Computed values

cobalt tin chloride (CoSnCl6) in No. 148 / DFT (PBEsol) / elastic constant C44: 28.97 GPa / largest spin moment on one atom: 2.402 μB / Poisson's ratio (Hill average): 0.213 / longitudinal speed of sound in a polycrystal: 4.041 km/s / transverse speed of sound in a polycrystal: 2.441 km/s / elastic Debye temperature: 286.6 K
Mg2SiO4 in P-3m1 / SCAN / hole mass (harmonic mean over directions): 3.289 m_e
C14H16Cl2N2O6 in P-1, +2.4% biaxial strain in the (100) plane / r2SCAN+D3(BJ) / volume: 9.7 Å³ per atom [experiment: unstrained C14H16Cl2N2O6 (P-1): volume 9.91 Å³/atom (180 K, diffraction)]
aluminum hafnium niobium oxide (AlHf2NbO8) in No. 119 / HSE06 hybrid DFT / volume: 11.9 Å³ per atom
Sn3Si3C4Ge2 in No. 156, at 4 GPa / HSE06 hybrid DFT / calculated band gap: 0.00 eV
p-chloranil (C6Cl4O2), -0.75% biaxial strain in the (001) plane / HSE06+D3 / calculated band gap: 2.56 eV
MgSb2O6 in No. 12 / DFT (PBEsol) / volume: 12.4 Å³ per atom [experiment: MgSb2O6 (P42/mnm): volume 10.97 Å³/atom (diffraction)]
Na3Zn intermetallic in No. 225 / PET-OMAD-S (machine-learned potential) / bulk modulus: 13 GPa
NiAlSn intermetallic in No. 216 / r2SCAN meta-GGA / energy of formation: -0.36 eV per atom
MnPd2Ga intermetallic in No. 139 / DFT-LDA / energy of formation: -0.36 eV per atom [experiment: MnPd2Ga (L21, Fm-3m): formation enthalpy -218 kJ/mol]
cobalt platinum nickel silicide (CoPtNi2Si4) in No. 107 / PET-OMat-S (machine-learned potential) / lowest optical phonon at the zone centre (negative if imaginary): 80.00 cm⁻¹
ErOF in No. 67 / r2SCAN meta-GGA / volume: 11.4 Å³ per atom
lanthanum ruthenium selenide (La5RuSe4) in No. 87 / rev-vdW-DF2 (remark: doubtful: it includes the strain energy of another functional's geometry) / energy of formation: -1.60 eV per atom
indium copper antimonide (InCuSb) in No. 216 / OFR2 / energy of formation: 0.01 eV per atom
C28H24N2O4S4 in No. 2 / r2SCAN+rVV10 / volume: 10.0 Å³ per atom [experiment: volume 10.78 Å³/atom (296 K, diffraction)]
CdB2O4 in Cccm / MACE-MPA-0 (machine-learned potential) / lowest optical phonon at the zone centre (negative if imaginary): 47.74 cm⁻¹
cubic double perovskite Ba2BiTaO6, at 2.5 GPa / revTPSS / mean electron mass: 0.72 electron masses
MgPd2Ag intermetallic in No. 216 / MACE-MPA-0 (machine-learned potential) / volume: 16.6 Å³ per atom
BaCaMg4Sb4 in Cmmm / LAK / calculated smallest direct gap: 0.710 eV
LaCuTa2O7Cl in No. 123 / PBEsol+DMFT / largest lasting moment of a d shell in the paramagnet: 0.868 μB / largest instantaneous moment of a d shell: 0.947 μB
AgHgPS2O2 in C2 / SG4 (remark: without LO-TO splitting) / top optical phonon: 1093 cm⁻¹
CoCu5Ni2 intermetallic in No. 139 / r2SCAN meta-GGA / transverse speed of sound in a polycrystal: 2.679 km/s / elastic Debye temperature: 399.8 K
lead bismuth zirconium oxide (PbBi2ZrO6) in No. 146 / HSE06 hybrid DFT / volume: 16.1 Å³ per atom
Ge4STe3 in No. 160, +0.5% biaxial strain in the (0001) plane / HSE06 hybrid DFT / lattice constant a: 8.238 Å / lattice constant c: 10.79 Å / density: 5.539 g/cm³ / mean distance to the nearest neighbour: 2.629 Å / shortest distance from Ge to its first shell of neighbours: 2.458 Å / longest distance from Ge to its first shell of neighbours: 3.186 Å
LiTlBr2Cl2 in No. 8 / PET-OMat-S+D3(BJ) (machine-learned potential) / volume: 26.0 Å³ per atom
Zr2Al3 in Cmcm / DFT-LDA / density of states within about 0.2 eV of the Fermi level: 0.386 states/eV per atom
UCo2Si2 in P4/nmm / PET-OMat-S (machine-learned potential) / lowest optical phonon at the zone centre (negative if imaginary): 61.15 cm⁻¹
strontium lutetium iron oxide (SrLuFe2O5) in No. 123 / PET-OMat-S (machine-learned potential) / bulk modulus: 120 GPa
K2NiPbO4 in P2/m, spins alternating (010) planes / HISS (remark: doubtful: it includes the strain energy of another functional's geometry) / energy relative to the ferromagnetic start: 2.79 meV per Ni atom
hafnium titanium carbide (HfTi5C4) in No. 156 / r2SCAN meta-GGA / lattice constant a: 3.102 Å / lattice constant c: 15.32 Å / density: 6.060 g/cm³ / mean distance to the nearest neighbour: 2.116 Å / shortest distance from Ti to its first shell of neighbours: 2.068 Å / longest distance from Ti to its first shell of neighbours: 2.219 Å
Bi7PS12 in Pm / BEEF-vdW / calculated band gap: 0.85 eV
Sr2IrCoSi2 in P-4m2 / DFT (PBEsol) / density of states within about 0.2 eV of the Fermi level: 0.531 states/eV per atom / shear modulus (Hill average): 32.74 GPa / Young's modulus (Hill average): 77.26 GPa / elastic constant C11: 138.4 GPa / elastic constant C12: 39.94 GPa / elastic constant C13: 20.87 GPa